Computed values

Within r²SCAN, Rb3SbF6 (R3) (+1% biaxial strain in the (0001) plane) (remark: doubtful) is found to have a hole mass (harmonic mean over directions) of 6.617 m_e.
InNiSe₈Ti₄ (F-43m, cubic) was studied in PET-OMat-S (machine-learned potential) (remark: without LO-TO splitting), where its top optical phonon equals 302 cm-1.
InLa₂Ni₄Si₃ (P-4m2, tetragonal) was studied in MACE-MPA-0 (machine-learned potential), where its lowest optical phonon at the zone centre (negative if imaginary) equals 69.91 cm⁻¹.
Li2CaPbCl6 (R3) was studied in HSE, where its energy of formation equals -1.88 eV/atom.
HfSe₆TaZr (Cm, monoclinic) (on the lattice of HfZrTaS6) was studied in HSE06+D3(BJ), where its computed band gap equals 0.00 eV.
BHfZr (P2₁/m, monoclinic) (P21/m order with 64% unlike pairs) was studied in PET-OMAD-S (machine-learned potential), where its energy of formation equals -0.53 eV/atom.
Co4AsP3Se4 (Cm) was studied in GGA-PBEsol, where its volume equals 14.8 Å³/atom.
Al₂B₂GaNP₄ (Imm2, orthorhombic) was studied in PET-MAD-S 1.6 (machine-learned potential), where its volume equals 14.7 Å³/atom.
Pd₃V (P6₃/mmc, hexagonal) was studied in DFT-LDA, where its volume equals 13.7 Å³/atom. Experimentally, Pd3V (I4/mmm) has a volume of 14.34 Å³/atom (diffraction).
Co₃MoNb₂ (R-3m, rhombohedral) was studied in DFT-LDA, where its computed band gap equals 0.00 eV.
Within B3PW91, Ca₂O₈Si₃ (C2/m, monoclinic) (+0.5% biaxial strain in the (001) plane) is found to have an onset of strong absorption (10 per μm) of 8.095 eV, a reflectance at 589 nm of 6.705 %, a refractive index at 589 nm of 1.699, an extinction coefficient at 589 nm of 0.000, a refractive index at 193 nm of 1.861 and an extinction coefficient at 193 nm of 0.000.
HfPd₁₀V (C2/m, monoclinic) was studied in r²SCAN (remark: doubtful), where its density equals 11.87 g/cm³, its mean distance to the nearest neighbour equals 2.706 Å, its lattice constant b equals 7.924 Å and its lattice constant c equals 6.113 Å.
Within GGA-PBEsol, Co₂GdGe₂ (I4/mmm, tetragonal) (on the lattice of NpCo2Ge2) is found to have a mean distance to the nearest neighbour of 2.447 Å and a mean distance from the Gd site to its 16 nearest neighbours of 3.106 Å.
Mg₃S₂Te (P-3m1, trigonal) (-3% uniaxial strain along [11-20]) was studied in r²SCAN, where its volume equals 19.9 Å³/atom.
BaCdGa₂Zn (Imm2, orthorhombic) was studied in r²SCAN, where its volume equals 23.5 Å³/atom.
Co4Ge (C2/c) (spins ferromagnetic) was studied in HSE, where its density of states within about 0.2 eV of the Fermi level equals 0.306 states/eV per atom, its spin polarisation near the Fermi level equals -30.23 % and its largest spin moment on one atom equals 1.986 μB.
Within GGA-PBEsol, Fe₂Ni₃Pd₃ (Pmmm, orthorhombic) (-3% biaxial strain in the (001) plane, other dimensions held) is found to have a net moment of 1.13 μB/atom.
Within vdW-DF-cx, Co4Ni (Immm) (-2% biaxial strain in the (100) plane) is found to have a net moment of 1.37 μB/atom.
Within WC, AlCo₂Ru₂Ti₂Zn (P-4m2, tetragonal) is found to have a density of states within about 0.2 eV of the Fermi level of 0.753 states/eV per atom.
RuV₂ (P-3m1, trigonal) was studied in GGA-PBEsol, where its volume equals 13.0 Å³/atom.
Ba₂F₈Ge (C2/m, monoclinic) was studied in GGA-PBEsol, where its energy of formation equals -3.27 eV/atom.
Within HSE, AcBiCd₂O₆ (R3, rhombohedral) (R3 order with 40% unlike pairs) is found to have a computed band gap of 2.15 eV.
Within r2SCAN+D3(BJ), hydrogen chloride (HCl) (Pnma, orthorhombic) is found to have a hole mass (harmonic mean over directions) of 1.570 m_e.
ramsdellite titanium(IV) oxide (-2.4% uniaxial strain along [001]) was studied in SCAN0, where its computed smallest direct gap equals 5.337 eV. Experimentally, unstrained TiO2 (anatase, I41/amd) has a smallest direct gap of 3.5 eV.